{"compound": "Ba4SiGe3O12", "space_group": "P1", "method": "DFT-PBEsol", "atomic volume [Å³ per atom]": 16.5}
{"compound": "chalcopyrite ZnSnN2", "space_group": "I-42d", "system": "+2% uniaxial strain along [001], other dimensions held", "method": "DFT-HSE06", "theoretical direct band gap [eV]": 1.077}
{"compound": "Ni3ZnC", "space_group": "Pm-3m", "method": "DFT-PBEsol", "atomic volume [Å³ per atom]": 10.3}
{"compound": "Sc2InN3", "space_group": "P-3m1", "method": "DFT-r2SCAN", "wavenumber of the lowest-lying optical phonon at the Brillouin zone centre (negative if imaginary) [cm^-1]": 124.2, "average κL at 300 K [W/(m·K)]": 14.06, "κph(300 K) perpendicular to the c axis [W/(m·K)]": 15.56, "lattice contribution to the c-axis thermal conductivity at 300 K [W/(m·K)]": 11.05, "direction-averaged lattice contribution to the thermal conductivity at 300 K with every element isotopically pure [W/(m·K)]": 14.08}
{"compound": "Al5PAsSb3", "space_group": "Imm2", "system": "P = 1 GPa", "method": "DFT-HSE06", "theoretical direct band gap [eV]": 1.554}
{"compound": "CaPdH6", "space_group": "R-3m", "method": "DFT-PBEsol", "elastic constant C13 [GPa]": 22.34, "elastic constant C33 [GPa]": 79.87, "elastic constant C44 [GPa]": 25.59, "νH": 0.226, "polycrystalline longitudinal sound velocity [km s⁻¹]": 4.793, "transverse wave speed cT in a polycrystalline solid [km s⁻¹]": 2.852}
{"compound": "β-lutetium pyrosilicate", "method": "WC", "theoretical direct band gap [eV]": 4.649, "lab value": "optical gap 7.15 eV (10 K, exciton peak in synchrotron VUV luminescence excitation)"}
{"compound": "Sr2CdC3N6", "space_group": "C2/m", "method": "TPSS", "remark": "doubtful: it includes the strain energy of another functional's geometry", "energy relative to the composition-weighted average of CdCN2 and SrCN2 in their R-3m forms [meV/atom]": 10.30}
{"compound": "MoNiAu2", "space_group": "P4mm", "method": "PET-OMat-S (machine-learned potential)", "compression modulus [GPa]": 165}
{"compound": "Ru2Si3 (ruthenium sesquisilicide)", "space_group": "P6_3/mmc", "method": "AM05", "atomic volume [Å³ per atom]": 14.5, "lab value": "Ru2Si3 (P-4c2): volume 13.47 Å³/atom (diffraction)"}
{"compound": "Na2PbGeSe4", "space_group": "Cm", "method": "SevenNet-l3i5 (machine-learned potential)", "atomic volume [Å³ per atom]": 26.7}
{"compound": "NaLi2VO4", "space_group": "I-42m", "method": "DFT-PBEsol", "atomic volume [Å³ per atom]": 11.3}
{"compound": "ZnTiN2", "space_group": "I-42d", "method": "WC", "theoretical direct band gap [eV]": 2.559}
{"compound": "Rb2AgIrCl6", "space_group": "P-3m1", "method": "PET-OMat-S (machine-learned potential)", "elastic constant C11 [GPa]": 16.72, "elastic constant C12 [GPa]": 5.14, "elastic constant C13 [GPa]": -2.30, "elastic constant C33 [GPa]": 7.57, "elastic constant C44 [GPa]": -2.26}
{"compound": "NaSr2InI4Br2", "space_group": "P1", "method": "DFT-r2SCAN", "static k value": 9.3}
{"compound": "Hf3NbPd8", "space_group": "Immm", "method": "vdW-DF", "DOS within ~0.4 eV of EF [states/eV per atom]": 0.511}
{"compound": "TaNb2Au6In3", "space_group": "Cmmm", "method": "SOGGA", "theoretical electronic band gap [eV]": 0.00}
{"compound": "LaYMn2Co2P4", "space_group": "C222", "method": "DFT (LDA)", "DOS within ~0.2 eV of EF [states/eV per atom]": 0.458}
{"compound": "Au4ZrS4", "space_group": "I-42m", "method": "DFT-r2SCAN", "crystal density [g/cm^3]": 8.202, "mean NN distance [Å]": 2.509, "cell length a [Å]": 5.962, "c [Å]": 11.48, "mean distance d_avg of the 4 nearest atoms from the Au site [Å]": 2.551}
{"compound": "RbSnH2", "space_group": "C2", "system": "on the lattice of RbGeH2", "method": "DFT-PBEsol", "remark": "without LO-TO splitting", "highest Γ-point phonon frequency [cm^-1]": 1582}
{"compound": "NiMoO3", "space_group": "R-3", "system": "-2% (0001) biaxial strain", "method": "DFT-r2SCAN", "DOS within ~0.2 eV of EF [states/eV per atom]": 0.271, "electron spin polarization in an energy window around EF [%]": 79.43, "max. atomic spin moment ms [Bohr magnetons]": 1.469, "strain energy [meV/atom]": 8.515, "⟨σ∥⟩ (tension positive) [GPa]": -6.975}
{"compound": "SrMo2Si2C", "space_group": "P4/mmm", "method": "PET-OMAD-S (machine-learned potential)", "elastic constant C44 [GPa]": 84.35, "νH": 0.228, "polycrystalline longitudinal sound velocity [km s⁻¹]": 6.678, "transverse wave speed cT in a polycrystalline solid [km s⁻¹]": 3.966, "Debye characteristic temperature from elastic data [K]": 517.8}
{"compound": "Ga3AlP2As2", "space_group": "R3m", "system": "+2% biaxial strain in the (11-20) plane", "method": "DFT-PBEsol", "remark": "doubtful", "average high-frequency dielectric constant": 11.56, "long-wavelength refractive index n∞ averaged over polarisation directions": 3.400}
{"compound": "BaPdP", "space_group": "P6_3/mmc", "method": "PET-MAD-S 1.6 (machine-learned potential)", "Voigt–Reuss–Hill shear modulus [GPa]": 28.98, "polycrystalline Young's modulus (Hill) [GPa]": 76.42, "elastic constant C11 [GPa]": 117.9, "elastic constant C12 [GPa]": 73.10, "elastic constant C13 [GPa]": 38.07, "elastic constant C33 [GPa]": 106.0}